Calculated properties

Task: estimate the MS2 result for an ultrathin sheet of Ga8Se5Te3 (remark: doubtful).
Answer: ionization energy 5.72 eV

Q: What does PBE+D3(BJ) give for a sheet of Janus SnSSe (P3m1) (4 layers) (remark: doubtful)?
A: The ionization energy is 5.46 eV.

Task: estimate the DFT-PBE result for Ge5STe4(010) surface (Cm) (8.1 Å film).
Answer: ionization energy 4.58 eV

Q: What does DFT-HSE06 give for bismuth antimonide(11-20) surface (R3m) (6.6 Å film) (remark: doubtful: the step to a band edge, which was taken from another method's bands, may not hold here)?
A: The ionization energy is 4.69 eV.

Task: estimate the DFT-PBE result for lutetium trifluoride(10-10) surface (P-3m1) (13.4 Å film).
Answer: ionization energy 8.96 eV

Task: estimate the PBE+D3 result for an ultrathin sheet of Bi2SSeTe (R3m) (3 layers) (remark: doubtful).
Answer: ionization energy 5.15 eV

Q: What does DFT (LDA) give for a (11-20)-cut slab of InGaN2 (about 8 Å thick (on the ordered crystal's own axes), with Bi for the outermost In)?
A: The ionization energy is 4.95 eV.

Q: What does r²SCAN+D3(BJ) give for a sheet of As2Te3 (C2/m) (1 layer)?
A: The ionization energy is 4.87 eV.

Task: estimate the RPBE result for the (111) surface of Mg2Si (Fm-3m) (11.0 Å film).
Answer: ionization energy 3.23 eV

Task: estimate the RPBE result for hafnium dioxide(100) surface (Pca21) (10.4 Å film).
Answer: ionization energy 7.01 eV

Q: What does DFT-PBEsol give for the (010) surface of BeZnSTe (Cm) (7.7 Å film)?
A: The ionization energy is 5.73 eV.

Task: estimate the rev-vdW-DF2 result for an ultrathin sheet of Ge2SSe (P21/m) (4 layers).
Answer: ionization energy 4.90 eV
Experimentally, Ge2SSe (alloy, Pnma) has an ionisation energy of 5.6 eV (XPS).

Q: What does optB88-vdW give for a sheet of WS2 (P63/mmc) (2 layers)?
A: The ionization energy is 5.54 eV.
In experiments on WS2 (R3m), the ionisation energy is 5.74 eV (film, 1 layer).

Q: What does DFT-r2SCAN give for the (110) surface of C (Fd-3m) (18.9 Å film, hydrogen-capped)?
A: The ionization energy is 2.96 eV.

Q: What does DFT-r2SCAN give for the (11-20) surface of GaAlSb2 (R3m) (6.6 Å film)?
A: The ionization energy is 4.97 eV.

Q: What does WC give for 3C-carborundum(110) surface (7.7 Å film, hydrogen-capped)?
A: The ionization energy is 5.14 eV.

Q: What does PBE+D4 give for an ultrathin sheet of beta-gallium(II) selenide (P63/mmc) (4 layers)?
A: The ionization energy is 5.22 eV.
In experiments on GaSe (phase not stated), the ionisation energy is 5.4 eV.

Q: What does DFT-PBE give for InAl3As4(010) surface (Cm) (4.1 Å film)?
A: The ionization energy is 5.40 eV.

Q: What does DFT (LDA) give for BiSbSeTe2(010) surface (Cm) (8.5 Å film)?
A: The ionization energy is 4.90 eV.

Q: What does WC give for an ultrathin sheet of BiSbSe3?
A: The ionization energy is 5.67 eV.

Q: What does r²SCAN+D3(BJ) give for the (11-20) surface of NaAuSe (P63/mmc) (8.8 Å film)?
A: The ionization energy is 5.40 eV.

Task: estimate the r²SCAN+D4 result for beta-cristobalite silicon dioxide(110) surface (I-42d) (10.6 Å film).
Answer: ionization energy 8.45 eV
In experiments on SiO2 (amorphous), the ionisation energy is 9.4 eV.

Task: estimate the PBE+D3 result for BAlP2(11-20) surface (R3m) (5.3 Å film).
Answer: ionization energy 4.57 eV

Task: estimate the PBE0@PBE result for an ultrathin sheet of Ga2TeSe (R3m) (2 layers) (remark: doubtful).
Answer: ionization energy 5.52 eV